Simulation summary

crystal; symmetry; experimental value; theory; result
MgZnTcO4; Imm2; -; r2SCAN meta-GGA; "largest atomic moment 1.32 μB; magnetisation 0.00 T; lead of parallel spins over the best other order -123.6 meV per magnetic atom"
NiAs2O6; P-31m; ordered moment = 2.11 μB (for Ni); DFT (PBE); "largest atomic moment 1.60 μB; magnetisation 0.00 T; lead of parallel spins over the best other order -20 meV per magnetic atom"
Mn3Fe3SiP2; P-6; -; r2SCAN meta-GGA; "largest atomic moment 3.11 μB; magnetisation 1.51 T; size of the spin polarisation at Fermi level 45 %; lead of parallel spins over the best other order 70 meV per magnetic atom"
Cr2VO3Cl3; Pmmn; -; DFT (PBE); "largest atomic moment 2.38 μB; magnetisation 0.00 T; lead of parallel spins over the best other order -6 meV per magnetic atom"